DFT results

orthorhombic iron(III) tellurite (No. 62); r2SCAN+U; bulk modulus: 46 GPa
monoclinic La8Co3Rh (No. 8); r2SCAN; bulk modulus: 31 GPa
tetragonal YScNiRu (No. 99); r2SCAN; bulk modulus: 116 GPa
NiRh6Al5 (Cmmm); r2SCAN; bulk modulus: 215 GPa
orthorhombic InNb2S4 (No. 44); r2SCAN; bulk modulus: 49 GPa
orthorhombic NdCrB4 (No. 55); r2SCAN; bulk modulus: 192 GPa
tetragonal YMn2Ge2 (No. 139); r2SCAN; bulk modulus: 85 GPa
cubic Ca3ZnO (No. 221); r2SCAN; bulk modulus: 52 GPa
trigonal BiFeIrO6 (No. 163); r2SCAN+U; bulk modulus: 166 GPa
hexagonal Y2In (No. 194); r2SCAN; bulk modulus: 57 GPa
matlockite-type barium fluoride bromide (No. 129); r2SCAN+rVV10; bulk modulus: 45 GPa; vs observed: bulk modulus = 42 GPa (powder, high-pressure X-ray diffraction)
monoclinic SrNi2F8 (No. 5); r2SCAN+U; bulk modulus: 48 GPa